Simulation summary

DFT (PBEsol) predicts that AuCoAs (P-62m, #189) has a D(E) averaged from about 0.2 eV below to about 0.2 eV above E_F of 0.988 states/eV per atom, a spin polarization around the Fermi energy of -58.41 % and a largest on-site spin moment of 0.889 μB.
AM05 gives Ga2ScN3 (P6_3mc, #186) a calculated lowest direct band-gap energy E_dir of 2.129 eV.
rev-vdW-DF2 gives TlAl2CSb (P4mm) a formation energy from the elements of 0.29 eV atom⁻¹.
PBE+U predicts that RbNi3Al8O17 (R3m) has a V/N of 11.3 Å³ per atom.
DFT (PBEsol) predicts that ordered Ba0.5Sr0.5ZrO3 (Amm2, #38) has a distance from O to its farthest first-shell neighbor of 2.106 angstrom.
DFT (PBEsol) predicts that zinc-blende ZnSe (+3.6% biaxial strain in (001), no Poisson relaxation) has a hole effective mass m_h* harmonically averaged over directions of 0.191 m₀, a strain energy of 22.75 meV per atom and a mean in-plane stress (negative in compression) of 4.354 GPa. In the lab, unstrained ZnSe (zincblende, F-43m) shows a hole mass of 0.6 m_e (300 K).
rigid-ion Morse (force field) predicts that ordered Sn0.5Ge0.25Si0.25O2 (R3m, #160) has a V/N of 23.6 Å³ per atom.
r2SCAN meta-GGA predicts that SrAl2TiO6 (P4/mmm, #123) (using the SrAl2PbO6 cell parameters) has a calculated bandgap energy of 0.49 eV.
DFT (PBEsol) gives fluorite-type nickel disilicide a V/N of 13.1 Å³ per atom. When it is measured, the volume is 13.17 Å³/atom (diffraction).
MACE-MPA-0 (machine-learned potential) predicts that LiCaMg2 (P4/mmm) (+3.6% biaxial strain in the (001) plane, other dimensions held) has a lowest zone-centre optic mode frequency (negative when imaginary) of 127.3 cm-1.
DFT (PBEsol) gives a two-dimensional crystal of NbSSe (isotropic in-plane strain of +1.5%) (remark: doubtful) a work function φ of 5.75 eV.
r2SCAN meta-GGA gives AuPdZn2 (Fm-3m, #225) a V/N of 14.7 Å³ per atom.
vdW-DF2 predicts that Sr2TiFeO6 (Fm-3m, #225) (uniaxial strain ε = +3% along [110]) (remark: doubtful) has a magnetic moment per atom of 0.40 Bohr magnetons per atom.
r²SCAN+rVV10 gives ordered LiTa0.5Nb0.5O3 (R3, #146) (remark: doubtful: it includes the strain energy of another functional's geometry) a formation energy from the elements of -2.95 eV atom⁻¹.
DFT (PBEsol) predicts that Fe2CoPdNi4 (Pmmm, #47) (uniaxial strain ε = -0.75% along [010]) has a magnetic moment per atom of 1.29 Bohr magnetons per atom.
AM05 gives Li3N (lithium nitride) (P6/mmm, #191) ((0001) biaxial strain, ε = +0.5%) a V/N of 11.5 Å³ per atom. In experiments on unstrained Li3N (P6/mmm), the volume is 11.36 Å³/atom (diffraction).
PET-OMAD-S (machine-learned potential) predicts that WRu3O8 (C2/m, #12) ((010) biaxial strain, ε = -3%) has a strain energy of 12.00 meV per atom and a mean in-plane stress (negative in compression) of -0.458 GPa.
RPBE predicts that NaCl-type gallium phosphide has a bulk modulus of 86 GPa. In experiments on GaP (cubic, F-43m), the bulk modulus is 89 GPa.
DFT (PBEsol) predicts that Sn2WReS8 (Pmm2) (remark: doubtful: the cells may differ in a second way, such as a distortion that only some of them made, so their differences needn't come from the stated change) has a crystallographic density D_x of 5.998 g/cm³, a mean NN distance of 2.316 angstrom, an a-axis lattice constant of 3.157 angstrom, a unit-cell edge length b of 9.454 angstrom, a cell length c of 8.015 angstrom and an average distance from the Re site to its 6 nearest neighbors of 2.361 angstrom.
SevenNet-l3i5 (machine-learned potential) predicts that HfZr2O6 (P-3m1) has a V/N of 11.2 Å³ per atom.
SCAN predicts that Sn3Si3CGe5 (P3m1, #156) (remark: doubtful: it includes the strain energy of another functional's geometry) has a formation energy from the elements of 0.29 eV atom⁻¹.
DFT (PBEsol) predicts that PtNi3Ge4 (Cmmm, #65) (under 4 GPa) has a D(E) averaged from about 0.2 eV below to about 0.2 eV above E_F of 0.471 states/eV per atom.
PW91 gives TiWAl6 (P4/mmm, #123) ((001) biaxial strain, ε = -2.4%) a calculated bandgap energy of 0.00 eV.
DFT-LDA gives 1T-TaSe2 (P-3m1) (-1.5% biaxial strain in the (0001) plane) a D(E) averaged from about 0.2 eV below to about 0.2 eV above E_F of 0.446 states/eV per atom, a Fermi-surface average of v_F of 6.452 10⁵ m/s, a strain energy of 5.449 meV per atom and a mean in-plane stress (negative in compression) of -2.850 GPa.
PW91 gives LaYO3 (lanthanum yttrium oxide) (P3m1, #156) a conduction-band effective mass of 1.06 m₀.
MACE-MPA-0 (machine-learned potential) predicts that rock-salt ZrN (Fm-3m) has a bulk modulus of 250 GPa. Measurements on it find a bulk modulus of 248 GPa.
MACE-MPA-0 (machine-learned potential) gives Fe2MnNi (P2/m, #10) (remark: not the ground state; without LO-TO splitting) a highest optical phonon frequency at Γ of 256 cm-1.
DFT (PBE) predicts that InGa2P3 (Cmc2_1, #36) (uniaxial strain ε = +1% along [100]) has a calculated bandgap energy of 1.04 eV.
DFT-LDA gives wurtzite indium nitride a V/N of 15.1 Å³ per atom. In experiments on it, the volume is 15.39 Å³/atom (diffraction).
PET-OMAD-S (machine-learned potential) gives Nb2TiRe (P2/m, #10) ((001) biaxial strain, ε = -2.4%) a lowest zone-centre optic mode frequency (negative when imaginary) of 143.9 cm-1.
DFT (PBE) predicts that CoPd2Ni3 (Amm2) has an a-axis lattice constant of 3.752 angstrom, a unit-cell edge length b of 3.748 angstrom, a cell length c of 10.66 angstrom, a crystallographic density D_x of 9.920 g/cm³, a mean NN distance of 2.507 angstrom and a shortest Pd–neighbor distance in the first coordination shell of 2.641 angstrom.
PET-OMat-S (machine-learned potential) gives IrCuAl2 (P4/mmm, #123) a stiffness matrix element C44 of 99.67 GPa.